Simulation summary

HSE06 run on orthorhombic RbPO3 (No. 36) finished: volume = 18.3 Å³ per atom [experiment: RbPO3 (P21/c): volume 16.50 Å³/atom (diffraction)]
PBE run on triclinic ZrLuCl7 (No. 2) finished: net magnetic moment μ = 0.00 μB/atom